Simulation summary

Task: estimate the PBEsol+U result for a (1 0 0)-oriented surface of Ruddlesden–Popper TiLaLiO4 (7.5 Å film).
Answer: E_vac − E_VBM 5.09 eV

Task: estimate the PBEsol result for a (1 1 0)-oriented surface of Heusler AlAu2Mn (8.9 Å film).
Answer: electronic DOS in a window of about ±0.2 eV centered on the Fermi energy 0.455 states/eV per atom, spin polarisation in the vicinity of the Fermi level -23.18 % and maximum spin magnetic moment on a single atom 3.879 μB

Q: What does r²SCAN+D3(BJ)-ATM give for a (11-20)-oriented surface of Sn2AuIrZr2 [R3m, no. 160] (11.3 Å film)?
A: The γ_surf is 2.00 J/m^2.

Task: estimate the PBE result for neutral antisite Se on the S sublattice (SeS) (next to 4 Zn) in ordered Cd0.5Zn0.5S0.5Se0.5 [P3m1, no. 156] (32-atom cell).
Answer: computed largest gap near E_F 0.704 eV and computed gap between the highest occupied and lowest unoccupied levels 0.704 eV
Measurements on Cd0.5Zn0.5S0.5Se0.5 (wurtzite, P63mc) find a band gap of 2.43 eV (film, 300 K, optical transmission).

Q: What does LDA give for a two-dimensional (2D) nanosheet of Ge2Bi3SbTe8 [Pm, no. 6] (2 layers)?
A: The CBM depth below vacuum is 4.53 eV.

Q: What does PBE give for neutral interstitial Li (Li_i) in rock salt stannous telluride [Fm-3m, no. 225] (32-atom cell, Te-rich) (remark: doubtful: it includes the strain energy of another functional's geometry)?
A: The formation energy E_f is 0.14 eV.

Task: estimate the r2SCAN result for C substituting for N in AlBNP [Pmm2] (12.5% C) (remark: doubtful: the cells may differ in a second way, such as a distortion that only some of them made, so their differences needn't come from the stated change).
Answer: lattice parameter a 2.788 Å, b-axis lattice constant 3.313 Å, lattice parameter c 4.883 Å, average distance from the dopant site to its 2 nearest neighbors 1.648 Å and volume change per atom 1.173 %

Q: What does PBEsol give for a (0001)-oriented surface of Fe6LiGe4 [R-3m, no. 166] (12.7 Å film) (remark: not the ground state)?
A: The γ_surf is 1.74 J/m^2.

Q: What does PBEsol give for a (10-10)-oriented surface of vanadium aluminium carbide MAX phase (10.0 Å film)?
A: The γ_surf is 3.39 J/m^2.

Q: What does r2SCAN give for a (0 1 0)-oriented surface of NbTiB2 [Amm2, no. 38] (9.8 Å film)?
A: The E_vac − E_F is 3.90 eV.

Q: What does PBEsol give for Al2NiPt [Pmn21, no. 31]?
A: The electronic DOS in a window of about ±0.4 eV centered on the Fermi energy is 0.362 states/eV per atom.

Task: estimate the r2SCAN result for a (11-20)-oriented surface of CuAuLi4Sb2 [R3m, no. 160] (11.3 Å film).
Answer: γ_surf 0.50 J/m^2